mawsonite (SnFe₂Cu₆S₈)
functional: DFT-r2SCAN
density: 4.73 g/cc
decomposition energy ΔEd (compound minus competing phases): 4 meV per atom
cohesive energy per atom: 3.95 eV/atom
experiment: density 4.65 g/cm³ (mawsonite, calculated from X-ray cell)

Fe₄TaLu (space group F4̄3m, no. 216)
functional: DFT-r2SCAN
density: 11.09 g/cc
decomposition energy ΔEd (compound minus competing phases): 23 meV per atom
cohesive energy per atom: 5.21 eV/atom
density of states at the Fermi level: 0.53 per eV per atom

Rh₂FeMn (space group Fm3̄m, no. 225)
functional: DFT-r2SCAN
density: 9.55 g/cc
decomposition energy ΔEd (compound minus competing phases): -6 meV per atom
cohesive energy per atom: 5.06 eV/atom
density of states at the Fermi level: 0.29 per eV per atom

BaSrCuNbO6 (space group F-43m)
functional: DFT-r2SCAN
largest atomic magnetic moment: 1.00 μB
magnetization: 0.00 T
energy by which FM order is favored over the best competing order: -112 meV per magnetic atom

PdIrSc₂ (space group Fm3̄m, no. 225)
functional: DFT-PBE
ΔHf: -0.98 eV/atom

LiYPb (space group P63mc)
functional: DFT-r2SCAN
density: 7.02 g/cc
cohesive energy per atom: 3.51 eV/atom
density of states at the Fermi level: 0.17 per eV per atom

MnRa₂SiO₆ (space group P2₁, no. 4)
functional: r2SCAN+U
density: 6.75 g/cc
decomposition energy ΔEd (compound minus competing phases): 28 meV per atom

Co₃Ni₃O₈ (space group R3̄m, no. 166)
functional: derived from a Pourbaix diagram (r2SCAN+U, with tabulated energies of ions and oxides)
maximum Pourbaix decomposition energy per Ni atom at pH 14 from 0.6 to 1.5 V: 0.54 eV

BiZnSrH (space group P6₃mc, no. 186)
functional: DFT-r2SCAN
volume per atom: 22.9 A^3/atom

W2Mn4BeB2 (space group I4/mcm)
functional: DFT-r2SCAN
density: 10.32 g/cc
cohesive energy per atom: 5.20 eV/atom
density of states at the Fermi level: 0.30 per eV per atom

MnK₂S₆ (space group R3̄, no. 148)
functional: DFT-r2SCAN
volume per atom: 22.0 A^3/atom

NaCl-type GdTe
functional: DFT-r2SCAN
volume per atom: 30.2 A^3/atom

GaHgCsF₆ (space group Pmmm, no. 47)
functional: r2SCAN+rVV10
K0: 39 GPa

double perovskite ReNiSr₂O₆
functional: DFT-r2SCAN
remark: the magnetic order is undecided
net magnetization: 0.30 μ_B/atom

TlK₂H₃S₃ (space group R3, no. 146)
functional: DFT-r2SCAN
net magnetization: 0.00 μ_B/atom

CuAgS (space group Cmcm, no. 63)
functional: r2SCAN+rVV10
K0: 54 GPa